Within vdW-DF-C09, GaSe (Fm-3m) is found to have a mean density of states in a window of roughly ±0.2 eV centred on EF of 0.429 states/eV per atom, an average vF of 9.409 10⁵ m/s and a ΔE relative to P63mc of 125.6 meV atom⁻¹.
GeSi2O6 (C2) (-1.6% biaxial strain in the (001) plane) was studied in PET-OMAD-S (machine-learned potential), where its strain energy Es equals 1.611 meV atom⁻¹ and its average in-plane normal stress (+ tensile, − compressive) equals -1.242 GPa.
YFeO3 (R-3c) was studied in DFT (PBEsol), where its mean density of states in a window of roughly ±0.2 eV centred on EF equals 0.676 states/eV per atom, its spin polarisation in the vicinity of the Fermi level equals -66.70 % and its maximum local spin moment equals 2.399 Bohr magnetons.
Hf4Zr2C3N3 (Cm) (-2.4% biaxial strain in the (010) plane) was studied in MACE-MPA-0 (machine-learned potential), where its V/N equals 11.8 Å^3/atom.
CaPbTi2O5S (Amm2) (at 5 GPa) was studied in DFT (PBE), where its V/N equals 14.3 Å^3/atom.
Within HSE06@PBE, ordered In0.25Al0.75N (P3m1) (-1.5% biaxial strain in the (0001) plane, other dimensions held) is found to have a calculated minimum direct band gap of 2.571 eV.
Within r²SCAN+rVV10, Sn3N4 (I-43d) (remark: doubtful) is found to have a hole eff. mass (directional harmonic avg.) of 1.023 mₑ.
InBiS (P3m1) was studied in DFT (PBEsol), where its mean density of states in a window of roughly ±0.4 eV centred on EF equals 0.426 states/eV per atom.
Within PET-OMat-S (machine-learned potential), W3MoGeSi7 (Amm2) (+1.5% biaxial strain in the (010) plane) is found to have a V/N of 14.1 Å^3/atom.
Within DFT (PBEsol), PbCrO3 (Pm-3m) (remark: not the ground state) is found to have a magnetization M of 0.40 μB/atom.
Within DFT (PBE), MgCu3 (Cmmm) (remark: without LO-TO splitting) is found to have a highest phonon wavenumber at q = 0 (without LO–TO splitting) of 303 cm^-1.
Tl2Mn2O3 (P4_32_12) was studied in PBE+U, where its magnetization M equals 0.00 μB/atom.
Within MACE-MPA-0 (machine-learned potential), AgInFe2Te4 (I-42m) (remark: without LO-TO splitting) is found to have a highest phonon wavenumber at q = 0 (without LO–TO splitting) of 194 cm^-1.
Within DFT (PBEsol), a sheet of ZnH2O2 is found to have an electron band mass of 0.54 mₑ.
Measurements on Au (Fm-3m) find a volume of 16.96 Å³/atom (diffraction). Within EAM (force field), Au (I4/mmm) is found to have a V/N of 17.2 Å^3/atom.
B2Al4AsPSb4 (P3m1) was studied in PET-OMAD-S+D3(BJ) (machine-learned potential), where its polycrystalline shear modulus in the Voigt-Reuss-Hill approximation equals 32.49 GPa, its Young's modulus (Voigt–Reuss–Hill average) equals 84.91 GPa, its C11 equals 117.2 GPa, its C12 equals 47.57 GPa, its C13 equals 44.21 GPa and its C33 equals 157.3 GPa.
Within DFT-LDA, Ba2CaNb3O9 (Cmmm) (remark: doubtful: it includes the strain energy of another functional's geometry) is found to have an E_f of -3.35 eV per atom.
GeHgTe2 (R-3m) was studied in PET-MAD-S 1.6 (machine-learned potential) (remark: without LO-TO splitting), where its highest phonon wavenumber at q = 0 (without LO–TO splitting) equals 149 cm^-1.
MgSn3O4 (P4mm) was studied in rev-vdW-DF2 (remark: without LO-TO splitting), where its highest phonon wavenumber at q = 0 (without LO–TO splitting) equals 625 cm^-1.
RuPtCo4Si6 (I-42m) was studied in DFT-LDA, where its E_f equals -0.41 eV per atom.
Within DFT (PBE), Pt2PdNiGe4 (Pm) (at 1.5 GPa) is found to have a mean density of states in a window of roughly ±0.2 eV centred on EF of 0.304 states/eV per atom.
Within DFT (PBEsol), Ag2InSn (P-6m2) (-1.5% uniaxial strain along [0001]) is found to have a mean density of states in a window of roughly ±0.2 eV centred on EF of 0.396 states/eV per atom.
PtCuAl3 (P3m1) (-1% biaxial strain in the (0001) plane) was studied in AM05, where its mean density of states in a window of roughly ±0.2 eV centred on EF equals 0.206 states/eV per atom, its strain energy Es equals 2.707 meV atom⁻¹ and its average in-plane normal stress (+ tensile, − compressive) equals -2.888 GPa.
Within DFT (PBEsol), BaAl2TiO6 (P4/mmm) is found to have a unit-cell parameter a of 3.729 angstrom, a cell length c of 7.392 angstrom, a density of 5.414 g/cm3 and an average nearest-neighbor distance ⟨dNN⟩ of 1.982 angstrom.
Within SevenNet-0 (machine-learned potential), YInGa2O6 (R32) is found to have a V/N of 11.3 Å^3/atom.
Fe3Co4Pd5 (Pmmm) (on the lattice of Fe3Co4Ni5) was studied in optB86b-vdW, where its mean density of states in a window of roughly ±0.4 eV centred on EF equals 0.869 states/eV per atom, its spin polarisation in the vicinity of the Fermi level equals -36.89 % and its maximum local spin moment equals 2.797 Bohr magnetons.
Within r2SCAN meta-GGA, NiRu (R-3m) is found to have a V/N of 12.2 Å^3/atom.
beta-Ge3N4 (P63/m) was studied in DFT (PBE), where its hole eff. mass (directional harmonic avg.) equals 7.020 mₑ.
When Ti0.5Zr0.5O2 (alloy, Pbcn) at ambient pressure is measured, the band gap is 3.65 eV (diffuse reflectance at room temperature). Within GW (G₀W₀@PBE), ordered Ti0.5Zr0.5O2 (Cmmm) (at 5 GPa) is found to have a calculated minimum direct band gap of 3.838 eV.
Within WC, ordered Cd0.5Zn0.5S (P3m1) (+1.5% uniaxial strain along [1-100], other dimensions held) is found to have an electron band mass of 0.13 mₑ.
RbWO3 (Pm-3m) was studied in PET-OMat-S (machine-learned potential) (remark: without LO-TO splitting), where its highest phonon wavenumber at q = 0 (without LO–TO splitting) equals 524 cm^-1.
ordered Hg0.5Cd0.5Se (P3m1) (on the lattice of HgZnSe2) was studied in DFT (PBEsol), where its average nearest-neighbor distance ⟨dNN⟩ equals 2.544 angstrom and its ⟨d⟩ from the Cd site to its 4 NNs equals 2.540 angstrom.